First-principles data

| compound | space group | case | lab value | theory | result |
|---|---|---|---|---|---|
| SnSiO3 | R-3 | - | - | HSE06@PBE | calculated smallest direct gap 3.891 eV |
| rock-salt hafnium mononitride | Fm-3m | +1% [001] uniaxial strain | unstrained HfN (fcc, Fm-3m): resistivity = 33 μΩ cm | GGA-PBEsol | lowest optical phonon at the zone centre (negative if imaginary) 474.5 cm⁻¹; resistivity from phonons at 300 K (in the basal plane) 11.13 μΩ cm; resistivity from phonons at 300 K (along c) 12.54 μΩ cm; electron-phonon coupling constant λ 0.738; electrons' mean free path at 300 K 5.836 nm |
| sodium yttrium sulfide | R-3m | - | volume = 22.49 Å³/atom (302 K, diffraction) | DFT-LDA | volume 21.2 Å³/atom |
| β-Sn | I41/amd | at 4 GPa | Sn (I41/amd) at ambient pressure: band gap = 0 eV (a metal, no gap) | DFT-LDA | calculated band gap 0.00 eV |